crystal, space group, case, theory, remark, result, measured
PdAl2, No. 225, "substitutional lead on the aluminum site (Pb_Al), 6.25% Pb", r²SCAN, -, cell length a 5.955 Å; mean dopant–neighbour distance over the 4 closest atoms 2.685 Å; volumetric strain based on volume per atom 2.721 %, -
quadruple perovskite YMn3Al4O12, -, "substitutional nickel on the manganese site (Ni_Mn), 1 in 6", r²SCAN, not the ground state, cell length a 7.156 Å; mean dopant–neighbour distance over the 4 closest atoms 1.884 Å; volumetric strain based on volume per atom -0.449 %, -
Y3SnTe2, C2/c, "I substituting for Te (site 2 of 2), 1 in 12", r²SCAN, -, cell length a 7.634 Å; unit-cell parameter b 13.14 Å; c-axis lattice parameter 7.598 Å; mean dopant–neighbour distance over the 6 closest atoms 3.251 Å; volumetric strain based on volume per atom 0.232 %, -
orange HgI2, No. 141, -, HSE06+D3, -, cell length a 8.931 Å; c-axis lattice parameter 25.35 Å; crystallographic density D_x 5.971 g/cm3; average nearest-neighbor distance ⟨d_NN⟩ 2.816 Å; mean interlayer distance 6.337 Å, "a = 8.786, c = 24.667 Å (200 K, diffraction); HgI2 (α, tetragonal, P42/nmc): density 6.4 g/cm³"
CdPtRh2O6, No. 65, -, r²SCAN, -, cell length a 7.155 Å; unit-cell parameter b 10.28 Å; c-axis lattice parameter 3.110 Å, -
tetragonal AgInS2, -, "substitutional titanium on the indium site (Ti_In), 1 in 10", r²SCAN, -, cell length a 5.870 Å; c-axis lattice parameter 11.34 Å; mean dopant–neighbour distance over the 4 closest atoms 2.354 Å; volumetric strain based on volume per atom -0.818 %, -
Sc2Co2RhSn2, No. 8, -, r²SCAN, -, cell length a 7.595 Å; unit-cell parameter b 4.386 Å; c-axis lattice parameter 7.514 Å; crystallographic density D_x 7.723 g/cm3; average nearest-neighbor distance ⟨d_NN⟩ 2.638 Å; average distance from Rh to its 11 nearest neighbors 2.815 Å, -
Cd4Hg2S5Se, P3m1, "Bi substituting for Hg (next to 1 S and 3 Se), 1 in 6", r²SCAN, -, cell length a 4.207 Å; c-axis lattice parameter 20.99 Å; mean dopant–neighbour distance over the 4 closest atoms 2.806 Å; volumetric strain based on volume per atom 2.105 %, -
PdNiIn2, No. 225, -, r²SCAN, -, cell length a 6.399 Å, -
Pd4NiCu3, No. 123, "substitutional cobalt on the copper site (Co_Cu) (site 2 of 3), 1 in 12", r²SCAN, -, cell length a 4.173 Å; c-axis lattice parameter 6.055 Å; mean dopant–neighbour distance over the 8 closest atoms 2.570 Å; volumetric strain based on volume per atom 0.133 %, -
SrCa2Ga9, No. 166, -, PBEsol, -, cell length a 5.634 Å; average distance from Ga to its 6 nearest neighbors 2.764 Å, -
CdAl4As4Se, No. 160, -, HSE06, -, cell length a 4.056 Å; c-axis lattice parameter 50.36 Å; crystallographic density D_x 4.159 g/cm3; average nearest-neighbor distance ⟨d_NN⟩ 2.468 Å; minimum nearest-neighbour distance 2.401 Å, -
tetragonal ZrO2, -, -, PBEsol, -, cell length a 3.584 Å; c-axis lattice parameter 5.177 Å, "a = 3.599, c = 5.159 Å (powder X-ray diffraction)"
LaYbS3, No. 63, -, r²SCAN, -, cell length a 3.963 Å; unit-cell parameter b 12.73 Å; c-axis lattice parameter 9.524 Å, "a = 3.924, b = 12.632, c = 9.514 Å (on the paper's own axes)"
YFe4As2, No. 136, -, PBEsol, -, cell length a 7.145 Å; c-axis lattice parameter 3.659 Å; crystallographic density D_x 8.216 g/cm3; average nearest-neighbor distance ⟨d_NN⟩ 2.413 Å; minimum nearest-neighbour distance 2.345 Å, -
Mo5B2P, Fmmm, "Se substituting for P, 1 in 4", r²SCAN, -, cell length a 8.461 Å; unit-cell parameter b 8.464 Å; c-axis lattice parameter 11.16 Å; mean dopant–neighbour distance over the 10 closest atoms 2.643 Å; volumetric strain based on volume per atom 1.031 %, -
Ag2CuSn, No. 6, "substitutional gold on the copper site (Au_Cu) (next to 6 Ag, 2 Cu and 4 Sn), 12.5% Au", r²SCAN, -, cell length a 5.834 Å; unit-cell parameter b 4.669 Å; c-axis lattice parameter 10.30 Å; mean dopant–neighbour distance over the 12 closest atoms 2.924 Å; volumetric strain based on volume per atom 1.130 %, -
CoPd3, No. 123, -, PBEsol, -, cell length a 2.695 Å; c-axis lattice parameter 7.516 Å, -
SnGeSeTe, No. 156, "substitutional iodine on the selenium site (I_Se) (site 2 of 3), 1 in 9", r²SCAN, -, cell length a 4.205 Å; c-axis lattice parameter 22.27 Å; mean dopant–neighbour distance over the 6 closest atoms 3.242 Å; volumetric strain based on volume per atom 1.230 %, -
CoCuIn2, No. 123, -, r²SCAN, -, cell length a 3.208 Å; c-axis lattice parameter 6.158 Å, -
SnGe2As4, P-42m, "Pb substituting for Sn, 1 in 4", r²SCAN, -, cell length a 5.531 Å; c-axis lattice parameter 5.769 Å; mean dopant–neighbour distance over the 4 closest atoms 2.716 Å; volumetric strain based on volume per atom 0.837 %, -
ordered Ga0.875Al0.125As, No. 42, "substitutional zinc on the gallium site (Zn_Ga) (site 2 of 3), 1 in 14", r²SCAN, -, cell length a 8.009 Å; unit-cell parameter b 15.96 Å; c-axis lattice parameter 11.37 Å; mean dopant–neighbour distance over the 4 closest atoms 2.436 Å; volumetric strain based on volume per atom -0.255 %, -
CuZnBi, No. 63, -, r2SCAN+D3(BJ), -, cell length a 3.204 Å; unit-cell parameter b 19.11 Å; c-axis lattice parameter 3.887 Å; crystallographic density D_x 9.428 g/cm3; average nearest-neighbor distance ⟨d_NN⟩ 2.635 Å; mean interlayer distance 9.556 Å, -
Cd3Hg2SeTe4, No. 160, -, r²SCAN, -, cell length a 4.586 Å; c-axis lattice parameter 56.03 Å, -
ordered Hf0.75Zr0.25Fe, No. 123, -, r²SCAN, -, cell length a 3.132 Å; c-axis lattice parameter 12.53 Å; crystallographic density D_x 11.49 g/cm3; average nearest-neighbor distance ⟨d_NN⟩ 2.709 Å; minimum nearest-neighbour distance 2.705 Å, -
CuAu-ordered CuInS2, No. 115, "substitutional gallium on the indium site (Ga_In), 1 in 8", r²SCAN, -, cell length a 3.907 Å; c-axis lattice parameter 5.468 Å; mean dopant–neighbour distance over the 4 closest atoms 2.316 Å; volumetric strain based on volume per atom -1.645 %, -
Ti6CSb, R-3, "Ge substituting for Sb, 1 in 4", r²SCAN, -, cell length a 7.968 Å; c-axis lattice parameter 7.007 Å; mean dopant–neighbour distance over the 12 closest atoms 2.889 Å; volumetric strain based on volume per atom -1.113 %, -
ZnPSeS2, No. 12, -, HSE06+D3, -, cell length a 6.113 Å; unit-cell parameter b 10.39 Å; c-axis lattice parameter 7.027 Å; crystallographic density D_x 3.719 g/cm3; average nearest-neighbor distance ⟨d_NN⟩ 2.158 Å; interaxial angle β in the conventional cell 106.6 °, -
Zr2ZnGa, No. 69, -, PBEsol, "doubtful: the k-mesh, or the interpolation on it, may be too coarse", cell length a 6.021 Å; unit-cell parameter b 6.132 Å, -
akermanite Ca2MgSi2O7, -, "substitutional gold on the magnesium site (Au_Mg), 1 in 4", HSE06, -, cell length a 7.907 Å; c-axis lattice parameter 5.020 Å; mean dopant–neighbour distance over the 4 closest atoms 2.174 Å; volumetric strain based on volume per atom 2.139 %, -
ScTaFe4, No. 216, -, r²SCAN, -, cell length a 6.940 Å, -
Ba2AlBiO6, No. 225, "substitutional titanium on the bismuth site (Ti_Bi), 1 in 4", r²SCAN, -, cell length a 8.080 Å; mean dopant–neighbour distance over the 6 closest atoms 2.025 Å; volumetric strain based on volume per atom -1.875 %, -